Computed values

yttrium sulfide in P-3m1, #164
functional: rVV10
average volume per atom: 23.8 Å3/atom
measured: Y2S3 (P21/m): volume = 23.57 Å³/atom (293 K, diffraction)

Sn<sub>4</sub>Te<sub>5</sub> in I4/m, #87
functional: MACE-MPA-0 (machine-learned potential)
average volume per atom: 33.3 Å3/atom